Within MACE-MPA-0 (machine-learned potential), Ca₂Pd₂Sn (Immm, orthorhombic) is found to have a V/N of 23.4 Å3/atom.

Within OFR2, InAlN₂ (P3m1, trigonal) (+0.5% biaxial strain in the (11-20) plane) is found to have a V/N of 13.0 Å3/atom.

Within DFT (LDA), Sc₃Ru₂Tl (P4/mmm, tetragonal) is found to have a V/N of 17.5 Å3/atom.

Within DFT-r2SCAN, Cs₂SrCdCl₆ (Fm3̄m, cubic) is found to have a V/N of 32.5 Å3/atom.

Within DFT-r2SCAN, HfSi₂GeO₈ (Immm, orthorhombic) is found to have a V/N of 9.4 Å3/atom.

Within WC, HgInPTe (R3m, rhombohedral) is found to have a V/N of 29.5 Å3/atom.

Hf₂Ge (I4/mcm, tetragonal) (-1% biaxial strain in the (001) plane) was studied in DFT-PBEsol, where its V/N equals 18.5 Å3/atom.

Within DFT-PBEsol, ZrTi₂Al₄ (I4/mmm, tetragonal) is found to have a V/N of 16.9 Å3/atom.

lanthanum sulfide iodide (R3̄m, rhombohedral) was studied in rev-vdW-DF2, where its V/N equals 35.1 Å3/atom.

Hg₄SSe₂Te (Cmmm, orthorhombic) was studied in DFT-r2SCAN, where its V/N equals 24.1 Å3/atom.

Within EAM (force field), MgPd₃Ag₂ (P3̄m1, trigonal) is found to have a V/N of 16.7 Å3/atom.

Within DFT-PBEsol, Pb₃CdSnS₅ (R3m, rhombohedral) (+0.5% uniaxial strain along [0001]) is found to have a V/N of 24.0 Å3/atom.

MnP-type nickel monosilicide (Pnma, orthorhombic) was studied in PET-OMat-S (machine-learned potential), where its V/N equals 12.1 Å3/atom. Experimentally, it has a volume of 12.09 Å³/atom (diffraction).

In₇NP₃As₃ (R3m, rhombohedral) was studied in GFN1-xTB (tight binding), where its V/N equals 25.7 Å3/atom.

palladium monogermanide (P2₁3, cubic) (at 15 GPa) was studied in HSE12s, where its V/N equals 14.2 Å3/atom. When PdGe (Pnma) at ambient pressure is measured, the volume is 15.75 Å³/atom (diffraction).

Within DFT-r2SCAN, Nb₂Ni₂SiGe (Imma, orthorhombic) is found to have a V/N of 13.9 Å3/atom.

Ag₅InF₈ (I4̄, tetragonal) was studied in DFT-PBEsol, where its V/N equals 13.1 Å3/atom.

Within DFT-HSE06, Zn₂Ge₂P₃As (C2, monoclinic) is found to have a V/N of 20.7 Å3/atom.

Within HISS, Ti₂VSi₃ (Amm2, orthorhombic) is found to have a V/N of 13.6 Å3/atom.

InGa₄Sb₅ (R3m, rhombohedral) (at 6 GPa) was studied in DFT-r2SCAN, where its V/N equals 27.4 Å3/atom.

Within DFT-PBEsol, Ru₂PtNi (Pmmm, orthorhombic) is found to have a V/N of 13.1 Å3/atom.

Within DFT-HSE06, SrPd₂Sn (C2/m, monoclinic) is found to have a V/N of 24.1 Å3/atom.

BaCaGa (P4/nmm) was studied in vdW-DF3-opt2, where its V/N equals 34.2 Å3/atom.

MgTiZnGa (Pmmm, orthorhombic) was studied in HISS, where its V/N equals 15.9 Å3/atom.

Within MACE-MPA-0 (machine-learned potential), Cu2FeI4 (I-42m) is found to have a V/N of 32.8 Å3/atom.

tellurium disulfide (C2, monoclinic) (at 4 GPa) was studied in r2SCAN+rVV10, where its V/N equals 22.9 Å3/atom.

FrCs₃Br₄ (Cmmm, orthorhombic) (-1.5% biaxial strain in the (010) plane) was studied in PET-MAD-S 1.6+D3(BJ) (machine-learned potential), where its V/N equals 47.2 Å3/atom.

Within DFT-r2SCAN, SnSSe (I41md) (+0.5% uniaxial strain along [110]) is found to have a V/N of 25.5 Å3/atom.

Within DFT-r2SCAN, C54 titanium digermanide (Fddd, orthorhombic) is found to have a V/N of 15.8 Å3/atom. Measurements on it find a volume of 15.97 Å³/atom (diffraction).

CaPtPb₂O₆ (Cmmm, orthorhombic) (at 2.5 GPa) was studied in r2SCAN+SOC, where its V/N equals 13.8 Å3/atom.

CdO (Fm-3m) was studied in DFT-HSE06, where its V/N equals 13.0 Å3/atom. Experimentally, it has a volume of 12.94 Å³/atom (diffraction).

Within PET-OMat-S (machine-learned potential), Ga₂Al₄N₅P (P3m1, trigonal) (+1.5% biaxial strain in the (11-20) plane) is found to have a V/N of 12.5 Å3/atom.